Computed values

* β-Si3N4 [P63/m], started as P63: AM05 calculated smallest direct gap 4.265 eV [lab value: Si3N4 (Fd-3m): band gap = 4.85 eV (powder, soft X-ray emission and absorption)]
* TaNbP2 [P-6m2]: PET-OMAD-S (machine-learned potential) volume 15.5 Å³/atom
* CSi3 [No. 156]: r²SCAN+rVV10 calculated band gap 0.00 eV
* In6TeSSe4, sheet, +3.2% uniaxial strain in its plane, at right angles to a shortest lattice vector, other dimensions held: r2SCAN meta-GGA (remark: doubtful) ionization potential 6.00 eV
* ZrSeTe, sheet: HSE06 hybrid DFT (remark: doubtful) ionization potential 6.09 eV
* Zn2HfTiO6 [No. 12]: GGA-PBE lowest optical phonon at the zone centre (negative if imaginary) -217.0 cm⁻¹
* SiGe [Cm], +1.6% biaxial strain in the (001) plane, other dimensions held: HSE06@PBE calculated band gap 0.91 eV [lab value: Si0.5Ge0.5 (alloy, amorphous): optical gap = 1.43 eV (film, hydrogenated a-Si,Ge:H, about 50 at.% Ge, magnetron sputtered, Tauc plot)]
* MgZnPI [No. 156], under an applied pressure of 8 GPa: PET-OMAD-S (machine-learned potential) volume 22.6 Å³/atom